Computed values

Crystal, Symmetry, System, Method, Remark, Result, measured
Al3PSb2, I-4m2, +1% biaxial strain in the (110) plane, GGA-PBEsol, without LO-TO splitting, top optical phonon 377 cm⁻¹, -
Ag2CdSiSSe3, Cm, -1% biaxial strain in the (001) plane, r²SCAN, -, volume 24.6 Å³ per atom, -
wurtzite ZnS, P63mc, +1% biaxial strain in the (10-10) plane, WC, -, computed smallest direct gap 1.927 eV, "unstrained ZnS (2H, P63mc): band gap 3.91 eV (2 K, gap at Gamma)"
YCuSnS3, Ama2, -, CAM-B3LYP, -, computed band gap 4.85 eV, -
In2GaAsP2, I-4m2, -, r²SCAN, -, volume 24.7 Å³ per atom, -
RbCuSe, P6_3/mmc, -, OFR2, -, energy of formation -0.71 eV per atom, -
Pt4Pd3Al, I4/mmm, -, SevenNet-0 (machine-learned potential), without LO-TO splitting, top optical phonon 177 cm⁻¹, -
TaB2, I4_1/amd, -, MACE-MPA-0 (machine-learned potential), -, bulk modulus 328 GPa, "TaB2 (AlB2-type hexagonal, P6/mmm): bulk modulus 336.3 GPa (powder, equation of state from high-pressure X-ray diffraction)"
In5P4Sb, Cm, -, MACE-MPA-0 (machine-learned potential), without LO-TO splitting, top optical phonon 317 cm⁻¹, -
LiO, P-6m2, -, r2SCAN+D3(BJ)-ATM, -, mean electronic relative permittivity 2.750; long-wavelength refractive index (mean over directions) 1.658; birefringence (extraordinary less ordinary index) 0.300, -
Pd4Se, P-42_1c, -1% biaxial strain in the (001) plane, PET-OMat-S (machine-learned potential), without LO-TO splitting, top optical phonon 218 cm⁻¹, -
Al, Fm-3m, -, EAM (force field), -, volume 16.6 Å³ per atom, volume 16.60 Å³/atom (diffraction)
NaCd2InSe2S2, Fmm2, -, GGA-PBEsol, doubtful, static permittivity 9.3, -
MgYCu2Ga2, P-3m1, -, GGA-PBEsol, -, "elastic constant C33 118.5 GPa; elastic constant C44 49.67 GPa; Drude plasma energy (mean over directions) 5.619 eV; Drude plasma energy (in the basal plane) 5.906 eV; Drude plasma energy (along c) 4.993 eV; resistivity times mean free path, ρλ (mean over directions) 10.38 10⁻¹⁶ Ω m²", -
Ni2CuTi, I4/mmm, -, rev-vdW-DF2, -, density of states within about 0.2 eV of the Fermi level 0.470 states/eV per atom; mean Fermi velocity 3.767 10⁵ m/s, -
GaAlN2, Pmmn, "-3% biaxial strain in the (100) plane, other dimensions held", vdW-DF-C09, -, "energy relative to the unstrained cell 33.78 meV/atom; mean in-plane stress, positive in tension -21.24 GPa", -